Computed values

Compound & Symmetry & Case & Functional & Remark & Result & measured \\
\hline
2H-SiC & - & neutral vacancy on the C sublattice (V(C)), Si-rich case, periodic cell with 36 atoms & PET-OMat-S (machine-learned potential) & - & formation enthalpy 3.26 eV & - \\
orthorhombic CuTe & - & Bi dopant on a Te site (Bi(Te)), doped with 25% bismuth & r2SCAN+D3(BJ) & - & a-axis length 3.187 Å; b lattice parameter 3.916 Å; c 7.157 Å; average distance from the impurity site to the 4 nearest atoms 2.775 Å; relative variation of the volume per atom -0.353 % & - \\
Ru2PtNi & P4mm & (110) face, 3.8 Å slab & WC & - & vacuum work function 5.28 eV & - \\
WMoSe3Te & Pmn21 & sheet, 1 monolayer & PBE+D3(BJ) & - & calculated Eg^dir 1.336 eV & - \\
Ni3PtSi4 & Pm & Co dopant on a Ni site (Co(Ni)) (site 2 of 3), substituted fraction x = 1/12 & optB88-vdW & doubtful: it includes the strain energy of another functional's geometry & energy of substitution -0.28 eV & - \\
Si2CGe & P3m1 & (11-20) face, 6.9 Å slab & PET-OMAD-S (machine-learned potential) & - & E_surf 0.55 J/m^2 & - \\
Zn6SeTe5 & P3m1 & - & MACE-MPA-0+D3(BJ) (machine-learned potential) & - & heat of formation -0.42 eV per atom & - \\
Mg2Cl3Br & P-6m2 & - & PBEsol & - & a-axis length 4.324 Å; c 9.826 Å; ρ 2.452 g cm⁻³; average nearest-neighbor distance 2.443 Å; minimum nearest-neighbour distance 2.377 Å & - \\
CoNiAl2 & P4/mmm & (110) surface, 8.0 Å film & RPBE & - & electronic DOS in a window of about ±0.2 eV centered on the Fermi energy 0.631 states/eV per atom & - \\
In2GaAl2As5 & R3m & (11-20) face, 8.3 Å slab & vdW-DF-cx & - & calculated energy gap 1.24 eV & - \\
GaAlNAs & R3m & neutral vacancy on the Ga sublattice (V(Ga)), 28 atoms/cell & LDA & - & electronic DOS in a window of about ±0.4 eV centered on the Fermi energy 0.178 states/eV per atom & - \\
bixbyite Lu2O3 & - & neutral vacancy on the O sublattice (V(O)), 40 atoms/cell & HSE06 & - & calculated max. energy gap near EF 3.317 eV; calculated energy gap between occupied and unoccupied states 2.114 eV & undoped Lu2O3 (Ia-3): band gap = 5.5 eV (optical edge) \\
MnFeO2 & I41/amd & (001) face, 4.5 Å slab & PBE & - & net magnetization 2.14 Bohr magnetons per atom & - \\
In6Al & C2/m & neutral vacancy on the Al sublattice (V(Al)), 35 atoms/cell & LDA & - & electronic DOS in a window of about ±0.4 eV centered on the Fermi energy 0.466 states/eV per atom & - \\
CrTiN2 & P4/mmm & (110) face, 8.3 Å slab & PBEsol & - & average nearest-neighbor distance 2.015 Å; film thickness (nucleus to nucleus) 6.323 Å; minimum nearest-neighbour distance 1.941 Å & - \\
Cs2ClBr & R-3m & - & PBE & without LO-TO splitting & highest optical phonon frequency at Γ 107 cm⁻¹ & - \\